FeSbO4 (I41md); r2SCAN; volume 11.0 Å³ per atom
C10H20N6NiO8S2 (P-1), at 0.5 GPa; rVV10; volume 8.9 Å³ per atom [lab value: C10H20N6NiO8S2 (P-1) at ambient pressure: volume 9.36 Å³/atom (293 K, diffraction)]
w-InN, +2.25% biaxial strain in the (0001) plane; GFN1-xTB (tight binding); volume 17.9 Å³ per atom [lab value: unstrained InN (P63mc): volume 15.39 Å³/atom (diffraction)]
YCu2Sn2 (P4/nmm), -2% biaxial strain in the (001) plane; MACE-MPA-0 (machine-learned potential); volume 20.4 Å³ per atom
Cu6PbWSe8 (F-43m); SG4; volume 22.4 Å³ per atom
CoNi3Cu4 (P-4m2); LDA; volume 10.4 Å³ per atom
Ba3Mg6Pt3Ag2Au (Fmm2), -1.5% biaxial strain in the (010) plane; PET-OMAD-S (machine-learned potential); volume 23.3 Å³ per atom
Ir3Al3Si (R-3m); PET-OMat-S (machine-learned potential); volume 15.0 Å³ per atom
Zr3Ni4Si3Ge (Imm2); r2SCAN; volume 14.3 Å³ per atom
MgGeAs2 (I-42d), at 1 GPa; PBEsol; volume 24.2 Å³ per atom
alpha-CF4 (C2/c), at 8 GPa; rVV10; volume 9.4 Å³ per atom [lab value: CF4 (C2/c) at ambient pressure: volume 13.28 Å³/atom (diffraction)]
Ca2Pt2Li (Immm); HISS+SOC; volume 20.9 Å³ per atom
MnGa2 (I4/mmm); PBEsol; volume 13.2 Å³ per atom
Ba2Bi2O5 (Ima2), -1.5% biaxial strain in the (001) plane; r2SCAN; volume 19.4 Å³ per atom
InGaZnO4 (R3m), +3% biaxial strain in the (11-20) plane; GAM; volume 12.9 Å³ per atom
Fe2Pt (P-3m1); PBEsol; volume 12.9 Å³ per atom
Zr2HgAl (P4/mmm); PET-OMat-S (machine-learned potential); volume 20.4 Å³ per atom
TiRhCoCu (Pmmm); PBEsol; volume 12.4 Å³ per atom
cubic Mn3Ga (Fm-3m), +3% biaxial strain in the (111) plane; PBEsol; volume 12.2 Å³ per atom
C15 PuPt2; SOGGA; volume 18.0 Å³ per atom [lab value: volume 18.53 Å³/atom (diffraction)]
tetradymite-type Sb2SeTe2, -3% biaxial strain in the (11-20) plane; vdW-DF-cx; volume 29.7 Å³ per atom [lab value: unstrained Sb2SeTe2 (R-3m): volume 30.32 Å³/atom (302 K, diffraction)]
Cs2K2ZrSe4 (C222); SevenNet-0+D3(BJ) (machine-learned potential); volume 46.0 Å³ per atom
CaLaRu4Ge4 (P4/mmm); HSEsol; volume 17.9 Å³ per atom
IrSn4 (Ccce), -3.6% biaxial strain in the (010) plane; r2SCAN; volume 22.2 Å³ per atom [lab value: unstrained IrSn4 (I41/acd): volume 22.66 Å³/atom (diffraction)]